(11-20)-oriented SnGeSeTe surface in R3m, 4.2-Å-thick slab by DFT-HSE06 => EA 3.67 eV
InGaS3 in Cm, (010) surface, 7.7 Å film by DFT-r2SCAN => EA 4.30 eV
(100)-oriented SrLaGaO4 surface in I4mm, 3.8-Å-thick slab by DFT-PBEsol => EA 1.81 eV
SnPtS2Se2 in Pm, sheet, 2-layer stack by DFT (LDA) (remark: doubtful) => EA 5.38 eV
MoSSe in P-3m1, sheet, 2-layer stack by DFT (LDA) => EA 3.96 eV
alpha-quartz SiO2 in P3121, (0001) surface, 9.1 Å film by DFT (LDA) => EA 4.99 eV; vs experiment: SiO2 (phase not stated): electron affinity = 0.9 eV
Bi3SbTe6 in Cm, sheet, 2-layer stack by PBEsol+D3 => EA 4.34 eV
In2AlAs3 in P3m1, (11-20) surface, 4.3 Å film by PBE+D3(BJ) => EA 3.46 eV
(11-20)-oriented N-phase NaNbO3 surface, 10.8-Å-thick slab by DFT-PBE => EA 3.86 eV
(010)-oriented Ga2AlAs3 surface in Imm2, 12.1-Å-thick slab by PBE0@PBE => EA 3.64 eV
(11-20)-oriented alpha-LiAlO2 surface in R-3m, 14.0-Å-thick slab by HSE06@PBE => EA 1.89 eV
ZrPt3Se8, sheet by DFT-PBE => EA 4.94 eV
(11-20)-oriented SnCd2Se2Te surface in P3m1, 4.2-Å-thick slab by DFT-PBE => EA 3.34 eV
(11-20)-oriented InGaNAs surface in R3m, 3.7-Å-thick slab by r²SCAN+D3(BJ) => EA 3.91 eV
BeCl2 in P-3m1, sheet, number of layers: 1 by rSCAN => EA 1.56 eV
(010)-oriented ordered Mg0.25Zn0.75O surface in Cm, 4.9-Å-thick slab by RPBE => EA 3.10 eV
(110)-oriented chalcopyrite CuGaSe2 surface in I-42d, 4.0-Å-thick slab by MS2 => EA 3.55 eV; vs experiment: CuGaSe2 (I-42d): electron affinity = 4 eV
(110)-oriented zinc-blende Si0.5Ge0.5 surface, slab thickness 13.8 Å, H-passivated by DFT-PBEsol => EA 3.61 eV
ordered W0.5Mo0.5O3 in Pmn2_1, sheet, 3-layer stack by DFT (LDA) (remark: doubtful) => EA 7.25 eV
(10-10)-oriented hexagonal ZnTe surface in P6_3mc, 7.4-Å-thick slab by DFT-PBEsol => EA 3.43 eV; vs experiment: ZnTe (F-43m): electron affinity = 3.53 eV
Si2N2O in Cmc21, (110) surface, 9.4 Å film by PBE0 => EA 2.13 eV
InGaSeTe in P3m1, sheet, 2-layer stack by DFT (LDA) => EA 4.03 eV
(10-10)-oriented AlN surface, 13.5-Å-thick slab by DFT-PBE => EA 2.86 eV; vs experiment: AlN (P63mc): electron affinity = 1.9 eV
In2GaSe3 in Cm, sheet, 2-layer stack by PBE+D3(BJ) (remark: doubtful) => EA 4.42 eV
(100)-oriented Ga3PAs2 surface in Imm2, 3.9-Å-thick slab by HSE03 => EA 3.49 eV
(0001)-oriented beta-Si3N4 surface, 4.4-Å-thick slab by HSE06@PBE => EA 4.07 eV; vs experiment: Si3N4 (amorphous): electron affinity = 2 eV
Hg2ZnTe3, (010) film, about 13 Å thick ({110} on the underlying cubic axes) by r²SCAN+D3(BJ)-ATM => EA 4.09 eV
SnSb2Te4 in R-3m, sheet, number of layers: 1 by rev-vdW-DF2 => EA 4.44 eV
BiSb3Se3Te3 in Cm, sheet, 2 layers by DFT (LDA) (remark: doubtful) => EA 4.93 eV
(11-20)-oriented InBPSb surface in P3m1, 7.9-Å-thick slab by PBE+D3 => EA 3.92 eV
Ge2BiSb3Te8 in Pm, sheet, number of layers: 1 by DFT (LDA) (remark: doubtful) => EA 4.85 eV
Sb2SeTe2 in R3m, sheet, 2-layer stack by HSE06@PBE (remark: doubtful) => EA 4.72 eV